Calculated properties

compound; space group; method; result; experiment
BaCu₂Si₂O₇; Pnma; r2SCAN+U; "largest sphere-integrated spin magnetic moment 0.70 μB; energy change from the most favourable altermagnetic order to the most favourable competing order -0.3 meV per magnetic atom"; ordered moment = 0.16 μB (for Cu, neutron diffraction)
Ca₂LuRuO₆; P2₁/c; r2SCAN meta-GGA; "largest sphere-integrated spin magnetic moment 1.59 μB; mean spin splitting ⟨ΔEs⟩ of the filled bands (topmost 1 eV) 0.028 eV; mean spin-splitting energy over the first 1 eV of the unoccupied bands 0.016 eV; energy change from the most favourable altermagnetic order to the most favourable competing order -1.0 meV per magnetic atom"; -
C₉H₄FeN₂O₄; P2₁/c; r2SCAN+rVV10; "largest sphere-integrated spin magnetic moment 3.32 μB; energy change from the most favourable altermagnetic order to the most favourable competing order -0.1 meV per magnetic atom"; -
PbCuP₂O₇; P2₁/c; r2SCAN+U; "largest sphere-integrated spin magnetic moment 0.76 μB; mean spin splitting ⟨ΔEs⟩ of the filled bands (topmost 1 eV) 0.022 eV; mean spin-splitting energy over the first 1 eV of the unoccupied bands 0.005 eV"; -
Mn₂SnS₆; C2/m; r2SCAN+rVV10; largest sphere-integrated spin magnetic moment 3.04 μB; -
Sr₂IrO₅; Pnma; r2SCAN meta-GGA; "largest sphere-integrated spin magnetic moment 1.03 μB; energy change from the most favourable altermagnetic order to the most favourable competing order -48 meV per magnetic atom"; -
Sc₂Cr₂O₇; C2/m; r2SCAN+U; largest sphere-integrated spin magnetic moment 1.49 μB; -
Y6Co2Ge; Immm; r2SCAN meta-GGA; largest sphere-integrated spin magnetic moment 1.17 μB; -
CaMn₆GaGe₅; P-6m2; r2SCAN meta-GGA; "largest sphere-integrated spin magnetic moment 3.41 μB; energy change from the most favourable altermagnetic order to the most favourable competing order -93 meV per magnetic atom"; -
Rb₂NbNiS₄; Fddd; r2SCAN+rVV10; largest sphere-integrated spin magnetic moment 0.83 μB; -
La₂₀Cr₈C₁₂Te₇; Fm-3m; r2SCAN meta-GGA; "largest sphere-integrated spin magnetic moment 0.99 μB; energy change from the most favourable altermagnetic order to the most favourable competing order -75 meV per magnetic atom"; -
CrRh₄AuGa₂; P4/mmm; r2SCAN meta-GGA; largest sphere-integrated spin magnetic moment 2.47 μB; -